First-principles data

According to PBE, Mn$_{2}$NiP$_{6}$ (Pnnm) has a formation energy of -0.4 eV per atom.

At the r2SCAN level, BaPdSbF (P4/nmm) shows a formation energy of -2.1 eV per atom.

According to r2SCAN+U, FeAsO4 (I41md) has a formation energy of -1.5 eV per atom. As measured, FeAsO4 (P21/c) has a formation enthalpy of -899 kJ/mol (298.15 K, calorimetry).

At the r2SCAN+U level, TlFeF3 (Cmmm) shows a formation energy of -2.3 eV per atom.

At the r2SCAN+rVV10 level, LiAgO$_{2}$ (C2/m) shows a formation energy of -0.9 eV per atom.

At the r2SCAN level, GdCoB$_{2}$ (Pnma) shows a formation energy of -0.4 eV per atom.

At the r2SCAN level, CsNaAu$_{2}$ (P4/mmm) shows a formation energy of -0.3 eV per atom.

At the r2SCAN level, Li$_{2}$Yb$_{3}$ZnSn$_{3}$ (P$\bar{6}$m2) shows a formation energy of -0.6 eV per atom.

According to r2SCAN, Sm$_{4}$PtCd (F$\bar{4}$3m) has a formation energy of -0.6 eV per atom.

According to r2SCAN, MgZrNi (Fmmm) has a formation energy of -0.2 eV per atom.

At the HSE06 level, K2NaInP2 (Ibam) shows a formation energy of -0.5 eV per atom.

According to r2SCAN+rVV10, Y$_{2}$BrCl$_{5}$ (Amm2) has a formation energy of -2.5 eV per atom.

According to PBEsol, sodium iron arsenide (P4/nmm) has a formation energy of -0.3 eV per atom.

At the HSE06 level, Lu$_{2}$WO$_{6}$ (Aea2) shows a formation energy of -3.0 eV per atom.

At the PBEsol level, HoMgCu$_{2}$Zn$_{2}$ (Imm2) shows a formation energy of -0.3 eV per atom.

According to PBE, ScAlO3 (C2/c) has a formation energy of -3.2 eV per atom.

According to r2SCAN+rVV10, RhTeI (C2/m) has a formation energy of -0.4 eV per atom.

At the r2SCANh level, RbLaF$_{4}$ (P4/mmm) shows a formation energy of -4.0 eV per atom.

At the r2SCAN level, RbBiClF6 (Pm) shows a formation energy of -2.1 eV per atom.

At the r2SCAN level, Li$_{4}$BeB$_{2}$N$_{4}$ (P2) shows a formation energy of -1.0 eV per atom.

According to r2SCAN, B1 yttrium monoantimonide has a formation energy of -1.4 eV per atom. In the lab, it shows a formation enthalpy of -50 kcal/mol (NaCl type).

According to r2SCAN, NaBaGaH6 (P3m1) (no spin) has a formation energy of -0.3 eV per atom.

At the r2SCAN+rVV10 level, Cs2CdI4 (Cmc21) shows a formation energy of -1.3 eV per atom.

According to PBE, U$_{3}$Co$_{3}$Sb$_{4}$ (I$\bar{4}$3d) has a formation energy of -0.4 eV per atom.

At the PBE level, pentasodium aluminate (C2/c) shows a formation energy of -1.8 eV per atom.

According to r2SCAN, Y$_{2}$PtAu$_{4}$In (R3m) has a formation energy of -0.8 eV per atom.

At the r2SCAN+rVV10 level, PdPb$_{2}$ (I4/mcm) shows a formation energy of -0.2 eV per atom.

At the r2SCAN level, CsTl$_{3}$F$_{4}$ (Pmc2$_{1}$) shows a formation energy of -2.1 eV per atom.

According to r2SCAN+rVV10, palladium(II) selenite (P2$_{1}$/m) has a formation energy of -0.7 eV per atom.

At the r2SCAN0 level, NaLiCl2 (I41/amd) shows a formation energy of -2.1 eV per atom.

At the r2SCAN+rVV10 level, CrVO$_{3}$ (R3c) shows a formation energy of -2.6 eV per atom.

According to r2SCAN, K$_{2}$Na$_{2}$Gd$_{4}$Nb$_{2}$O$_{13}$ (C2/c) has a formation energy of -3.1 eV per atom.